Calculated properties

delafossite silver aluminate (R$\bar{3}$m), Ru$_{Ag}$ center, 1 out of 7 / MS0 / theoretical maximum bandgap in the neighbourhood of the Fermi energy: 0.667 eV / theoretical occupied-unoccupied gap: 0.000 eV; vs expt.: undoped AgAlO2 (3-layer polytype, R-3m): band gap 3.2 eV (powder, diffuse reflectance)
HSe$_{2}$Ta (R3m), V$_{Ta}^{0}$ center, 28-atom simulation cell / M08-SO (remark: doubtful: the moment doesn't fit the electron count, so bands are partly filled on this k-mesh) / theoretical maximum bandgap in the neighbourhood of the Fermi energy: 1.074 eV / theoretical occupied-unoccupied gap: 0.000 eV / net μ$_{spin}$ per cell: 0.750 μB / largest single-site spin moment (m$_{max}$): 0.503 μB
fergusonite YNbO4 (C2/c), Ga substituting for Nb, 1 in 4 / HLE17 / theoretical maximum bandgap in the neighbourhood of the Fermi energy: 2.696 eV / theoretical occupied-unoccupied gap: 1.050 eV; vs expt.: YNbO4 (C2/c): optical gap 4.4 eV (at an unstated temperature, from Tauc plots of transmittance, on a single crystal)
BaSi2-type barium digermanide, Sr$_{Ba}$ center (9-fold site), 1 out of 16 / r2SCAN meta-GGA / theoretical maximum bandgap in the neighbourhood of the Fermi energy: 0.800 eV / theoretical occupied-unoccupied gap: 0.800 eV; vs expt.: undoped BaGe2 (orthorhombic, Pnma): band gap 1.0 eV
CaO$_{6}$PbSn$_{2}$ (Amm2), Sc$_{Ca}$ center, x_Sc = 25% / EV93 / theoretical maximum bandgap in the neighbourhood of the Fermi energy: 2.017 eV / theoretical occupied-unoccupied gap: 0.000 eV
Li7TaO6 (R3), Sn substituting for Li (site 1 of 3), 1 in 14 / HSE06 hybrid DFT / theoretical maximum bandgap in the neighbourhood of the Fermi energy: 2.015 eV / theoretical occupied-unoccupied gap: 1.445 eV / net μ$_{spin}$ per cell: 1 μB / largest single-site spin moment (m$_{max}$): 0.206 μB
ordered Ga$_{0.75}$Al$_{0.25}$Te$_{0.25}$Se$_{0.75}$ (P3m1), V$_{Se}^{0}$ center (site 1 of 6), 64-atom simulation cell / DD-r2SCANH (remark: doubtful: the cell, or its vacuum, may be too small for this result) / theoretical maximum bandgap in the neighbourhood of the Fermi energy: 1.610 eV / theoretical occupied-unoccupied gap: 1.610 eV
Ba$_{3}$BiNaO$_{6}$ (R$\bar{3}$c) / r2SCAN meta-GGA / theoretical maximum bandgap in the neighbourhood of the Fermi energy: 2.543 eV / theoretical occupied-unoccupied gap: 2.543 eV
AtOTl$_{3}$ (P6$_{3}$/mmc) / HSE06 hybrid DFT / theoretical maximum bandgap in the neighbourhood of the Fermi energy: 1.737 eV / theoretical occupied-unoccupied gap: 1.737 eV
MgNb$_{2}$S$_{4}$ (Pnnm), Nb$_{Mg}^{0}$ center, 28-atom simulation cell / HSE06 hybrid DFT (remark: doubtful: a missing or small moment may come from starting with too little spin, or none) / theoretical maximum bandgap in the neighbourhood of the Fermi energy: 0.536 eV / theoretical occupied-unoccupied gap: 0.536 eV / net μ$_{spin}$ per cell: 1 μB / largest single-site spin moment (m$_{max}$): 0.660 μB
LaPSe (Pnma), V$_{La}^{0}$ center, 24-atom simulation cell / HSE06 hybrid DFT / theoretical maximum bandgap in the neighbourhood of the Fermi energy: 0.305 eV / theoretical occupied-unoccupied gap: 0.000 eV
MnPt$_{2}$Se$_{6}$, Se$_{Pt}^{0}$ center in a sheet, 27-atom simulation cell / r2SCAN+rVV10 / theoretical maximum bandgap in the neighbourhood of the Fermi energy: 0.748 eV / theoretical occupied-unoccupied gap: 0.748 eV